Calculated properties

Calculations on Rb₂TeBr₂Cl₂I₂ (#12) with HSE06 yield a calculated band gap Eg of 2.6 eV. With PET-OMat-S (machine-learned potential), we obtain for Sc₆Bi₂SbS₃ (#12) an E_f of -1.2 eV atom⁻¹. Calculations on TiPtS₄ (#10) with vdW-DF-C09 (remark: doubtful: it includes the strain energy of another functional's geometry) yield an E_f of -1.0 eV atom⁻¹. With PBEsol, we obtain for Nb₂MoNi (#225) (remark: without LO-TO splitting) a top zone-centre optical mode of 227 1/cm. Calculations on MgZrBi (P4/nmm) with LAK yield an E_f of -0.3 eV atom⁻¹. With MS-PBEl, we obtain for TaSiGe (#151) (-1.6% uniaxial strain parallel to [0001]) a calculated band gap Eg of 0.0 eV. Measurements on unstrained TaSiGe (phase not stated) find a band gap of 0 eV (metallic, no gap). With revTPSS, we obtain for Ir₄N (#221) an atomic volume of 13 Å³/atom. With B3PW91, we obtain for ordered Hf₀.₅Zr₀.₅Mo₂O₈ (#5) a calculated Eg (direct) of 4.716 eV. With HSEsol, we obtain for V2TaIr9 (P4/mmm) a density of electronic states g(E) within roughly 0.4 eV on either side of the Fermi level of 0.322 states/eV per atom. With HSE06, we obtain for GaAsO₃ (#160) a calculated band gap Eg of 4.3 eV. With PBEsol, we obtain for Ba₂GeSe₂S₂ (#11) (at the lattice parameters of Ba₂SiSe₂S₂) a me* of 0.50 m₀. With r2SCAN, we obtain for TiCuB (#164) ((0001) plane strained biaxially by -3%) an E_strain of 21.50 meV atom⁻¹ and a half-trace of the in-plane stress tensor (compression negative) of -9.800 GPa. With HISS, we obtain for Mo₆Pt₇ (#166) a density of electronic states g(E) within roughly 0.4 eV on either side of the Fermi level of 0.539 states/eV per atom. Calculations on FeIr₈ (#139) with r2SCAN yield an elastic tensor component C13 of 235.2 GPa, an elastic tensor component C33 of 553.2 GPa, an elastic tensor component C44 of 242.4 GPa, a maximum local spin moment of 3.087 μB, a Poisson's ratio (Voigt–Reuss–Hill average) of 0.250 and an aggregate compressional wave velocity VP of 5.413 km s⁻¹. With HSE06, we obtain for HgZn4S3Se2 (Imm2) (-1.2% biaxial strain in the (100) plane) a calculated band gap Eg of 2.1 eV. With rev-vdW-DF2, we obtain for RbCuGaF₆ (#149) (remark: doubtful: it includes the strain energy of another functional's geometry) an E_f of -2.4 eV atom⁻¹. With PET-MAD-S 1.6+D3(BJ) (machine-learned potential), we obtain for Ag2TeI6 (R-3) a frequency of the lowest Γ-point optical mode (negative values denote imaginary frequencies) of 28.75 1/cm. With TPSS, we obtain for TiCuAl2 (P4/mmm) an E_f of -0.3 eV atom⁻¹. With PBEsol, we obtain for NaAlGeSe₄ (#82) (at the lattice parameters of AgAlGeSe₄) an average nearest-neighbor distance ⟨dNN⟩ of 2.421 Å and a mean distance between the sodium site and the 4 closest atoms of 2.702 Å. Calculations on InGaAlS₃ (#8) with r2SCAN+D3(BJ) yield a mean distance between the sulfur site and the 3 closest atoms of 2.399 Å. With rev-vdW-DF2, we obtain for carbon dioxide (#205) an atomic volume of 14 Å³/atom. As measured, it has a volume of 14.82 Å³/atom (150 K, diffraction). With r2SCAN+D3(BJ), we obtain for NaS₂TaO₇ (#63) a calculated band gap Eg of 3.1 eV. Calculations on RbAs₄N₃O₆ (#191) with LDA yield an E_f of -1.1 eV atom⁻¹. Calculations on ordered Sn₀.₃₇₅Si₀.₆₂₅C (#156) (at the lattice parameters of Ge₃Si₅C₈) with LDA yield a calculated band gap Eg of 0.0 eV.